C18H10Ca2CuO14 (P-1): theory against experiment

Volume. Calculations give 10.1 Å³/atom with r2SCAN+rVV10. Experiment gives 10.48 Å³/atom (296 K, diffraction).